First-principles data

[r²SCAN] Mg2SiO4 (space group P-3m1), +1.2% uniaxial strain along [1-100] (remark: without LO-TO splitting): highest Γ-point phonon frequency = 982 1/cm [observed: unstrained Mg2SiO4 (Fd-3m): highest zone-centre phonon = 834 cm⁻¹ (Raman)]
[TPSS] MoCo (space group P4/mmm), +2% biaxial strain in the (001) plane: average DOS within approximately ±0.2 eV of the Fermi level = 0.747 states/eV per atom, mean Fermi speed = 4.578 10⁵ m/s, total energy per atom referenced to zero strain = 14.43 meV/atom, direction-averaged in-plane stress σip (positive for tension) = 8.968 GPa
[OFR2] CrB-type YSi (space group Cmcm), +0.8% uniaxial strain along [100]: calculated bandgap energy = 0.00 eV [observed: unstrained YSi (Cmcm): band gap = 0 eV (metallic, no gap)]
[WC] InMg₃Ni₂Rh₂ (space group #69): calculated bandgap energy = 0.00 eV
[SevenNet-l3i5 (machine-learned potential)] Mn₂CdNAs (space group #63) (remark: doubtful: it relaxed to a cell whose proportions differ from the given one's by over 8%): G_Hill = 15.73 GPa, Young's modulus (Voigt–Reuss–Hill average) = 43.24 GPa, Hill-averaged Poisson ratio = 0.374, polycrystalline P-wave velocity = 3.360 km/s, shear sound speed (polycrystalline) = 1.506 km/s, Debye temperature from elastic constants = 205.5 K
[r²SCAN] AgAl3As2Te2 (space group P-4m2): average electron effective mass = 0.39 m0
[HSE] ordered NaIn₀.₅Al₀.₅Se₂ (space group #82), on the lattice of Ag2InAlSe4: calculated bandgap energy = 3.33 eV
[GGA-PBEsol] Zn₂IrMg (space group #123) (remark: without LO-TO splitting): highest Γ-point phonon frequency = 319 1/cm
[HSE] B4PAsSb2 (space group Amm2): calculated minimum direct energy gap = 1.351 eV
[r²SCAN+D3(BJ)] Ti3Sn2S5Se5 (space group P3m1): V/N = 22.2 Å^3/atom
[DD-r²SCANH] zinc orthostannate (space group #121): calculated minimum direct energy gap = 3.761 eV
[LDA (VWN)] AlCo₂V (space group #225): net magnetic moment μ = 0.46 μB per atom [observed: saturation moment per atom = 0.412 μB (L2_1/B2, partial B2 disorder)]
[r²SCAN] Sn2Ge3 (space group R3m): formation enthalpy = 0.04 eV atom⁻¹
[PBEsol+D3] LaAgOSe (space group P4/nmm), +2% uniaxial strain along [001] (remark: without LO-TO splitting): highest Γ-point phonon frequency = 452 1/cm
[HSE06+D3(BJ)] LuBrI₂ (space group #11), +1.5% biaxial strain in the (010) plane: calculated minimum direct energy gap = 3.386 eV, total energy per atom referenced to zero strain = 1.247 meV/atom, direction-averaged in-plane stress σip (positive for tension) = 0.365 GPa
[N12] Ga₂CuAgTe₂S₂ (space group #5) (remark: doubtful: the gap is so narrow that the bands may be inverted): average electron effective mass = 0.07 m0
[r²SCAN] Ga2AlBN4 (space group P-42m), +1.5% biaxial strain in the (001) plane, other dimensions held: total energy per atom referenced to zero strain = 6.702 meV/atom, direction-averaged in-plane stress σip (positive for tension) = 7.603 GPa
[r²SCAN0] Ga4AlP5 (space group Imm2): calculated bandgap energy = 3.07 eV
[r²SCAN] NiCu₂Ir₂ (space group #166), on the lattice of Ir2Cu2Pd: average DOS within approximately ±0.2 eV of the Fermi level = 0.880 states/eV per atom, spin polarization around the Fermi energy = -21.43 %, maximum local spin moment = 0.597 μ_B
[GFN1-xTB (tight binding)] B₄P₂AsSb (space group #115), -3% uniaxial strain along [001]: calculated bandgap energy = 0.99 eV
[DFT-LDA] MoVSi₂C₄ (space group #156), on the lattice of WMoSi2C4: average DOS within approximately ±0.2 eV of the Fermi level = 0.391 states/eV per atom
[HSE] Cd₂AgTlF₄Cl₂ (space group #107), at 1 GPa (remark: doubtful: it relaxed to a cell whose proportions differ from the given one's by over 8%): calculated minimum direct energy gap = 4.379 eV
[GGA-PBEsol] Ag₄PtNb (space group #216), on the lattice of NbPtCu4 (remark: without LO-TO splitting): highest Γ-point phonon frequency = 556 1/cm
[GGA-PBEsol] TlK₂CsCl₄ (space group #10), +1.6% biaxial strain in the (001) plane (remark: without LO-TO splitting): highest Γ-point phonon frequency = 151 1/cm